First-principles data

Formula  Symmetry  System  Method  E_vac − EF [eV]  measured
orthorhombic iridium nickel germanide (IrNiGe₂)  Pmn2₁  (100) facet, thickness t = 3.6 Å  DFT-LDA  4.91  -
orthorhombic cobalt copper gallium arsenide (CoCuGaAs)  Pmn2₁  (010) facet, thickness t = 17.3 Å  r2SCAN meta-GGA  4.55  -
(0001) hexagonal Ti surface  P6/mmm  thickness t = 13.0 Å  GGA-PBEsol  3.75  Ti (P63/mmc): work function 4.45 eV ((0001) face)
hexagonal tin germanide (SnGe)  P6₃/mmc  (112̄0) facet, thickness t = 8.2 Å  GGA-PBE  4.36  -
orthorhombic titanium platinum silicide (TiPtSi₂)  Pmn2₁  (100) facet, thickness t = 8.1 Å  GGA-PBE  4.39  -
rhombohedral iron palladium silicide (FePdSi₄)  R3̄m  (112̄0) facet, thickness t = 5.6 Å  GGA-PBEsol  4.87  -
MnNiTe2  R-3m  (11-20) surface, 5.7 Å film  AM05  3.84  -
Sc-Pt compound ScPt₃  -  film with its surfaces parallel to the (111) planes, thickness ~9 Å, La replacing the outermost Sc atoms  GGA-PBEsol  3.15  -
titanium ruthenium silicide (TiRuSi)  -  film with its surfaces parallel to the (001) planes, about 7 Å thick, orientation given in the ordered crystal's axes, with carbon in place of the outermost silicon  GGA-PBE  3.15  -
Mg-Ag compound MgAg₃  -  film with its surfaces parallel to the (100) planes, ~8 Å thick  GGA-PBEsol  4.12  -
(100) tetragonal CuZrSiAs surface  P4/nmm  thickness t = 7.3 Å  GGA-PBEsol  4.60  -
NbMo2  Fmmm  (100) surface, 4.8 Å film  GGA-PBEsol  3.98  -